Within r²SCAN, tetrapalladium sulfide (space group P-42_1c, tetragonal) (uniaxially strained by +3.6% along [100]) (remark: without LO-TO splitting) is found to have a highest Γ-point phonon frequency of 307 1/cm.

Within GGA-PBEsol, ZrTi2AgN (space group P4/mmm) (-1% uniaxial strain along [110]) is found to have a lowest zone-center optical phonon frequency (negative if imaginary) of 121.0 1/cm.

Within HSEsol, Al3ZnY3Si2 (space group P-62m, hexagonal) is found to have a calculated VBM–CBM gap of 0.00 eV.

Within PET-OMat-S (machine-learned potential), CoPd8 (space group I4/mmm) is found to have a lowest zone-center optical phonon frequency (negative if imaginary) of 107.0 1/cm.

Ca3S2Te (space group P-3m1, trigonal) ((0001)-plane biaxial strain: -0.75%) was studied in r²SCAN, where its calculated Eg (direct) equals 2.411 eV.

Hg5Se2Te3 (space group I-4m2, tetragonal) was studied in r²SCAN, where its lowest zone-center optical phonon frequency (negative if imaginary) equals 12.50 1/cm.

Cu2PtMg (space group P4/mmm, tetragonal) was studied in GGA-PBEsol, where its average volume per atom equals 13.4 Å^3/atom.

Ga4InN3Sb2 (space group R3m, rhombohedral) was studied in GGA-PBEsol (remark: without LO-TO splitting), where its highest Γ-point phonon frequency equals 677 1/cm.

Within SevenNet-l3i5 (machine-learned potential), HgRh2Nb (space group I4/mmm, tetragonal) ((001)-plane biaxial strain: +2%) (remark: doubtful: it relaxed to a cell whose proportions differ from the given one's by over 8%) is found to have an average volume per atom of 16.6 Å^3/atom.

Within LDA, fluorite-type Sn2Pt is found to have a heat of formation of -0.50 eV/atom.

KRbS (space group P42/mmc) was studied in PBEsol+D3, where its heat of formation equals -1.30 eV/atom.

Within MACE-MPA-0 (machine-learned potential), CuPdPtHf (space group I-4m2, tetragonal) is found to have a lowest zone-center optical phonon frequency (negative if imaginary) of 111.8 1/cm.

Within GGA-PBEsol, SrRhNiGa2 (space group I-4m2) is found to have an average volume per atom of 18.1 Å^3/atom.

Within HSE06, A7 antimony ([1-100], [0001] shear strain component = +3.38%) is found to have a N(E) within ~0.2 eV of EF of 0.051 states/eV per atom, a strain energy per atom of 3.562 meV per atom and a shear stress of 1.069 GPa.

AlYGe (space group P2_1/m, monoclinic) was studied in r2SCAN+SOC, where its average volume per atom equals 20.3 Å^3/atom. Measurements on AlYGe (Cmcm) find a volume of 20.31 Å³/atom (diffraction).

Within optB86b-vdW, PdNiRh4La2B2 (space group I4/mmm, tetragonal) (uniaxial [001] strain of +3%, laterally clamped) is found to have a N(E) within ~0.2 eV of EF of 0.234 states/eV per atom.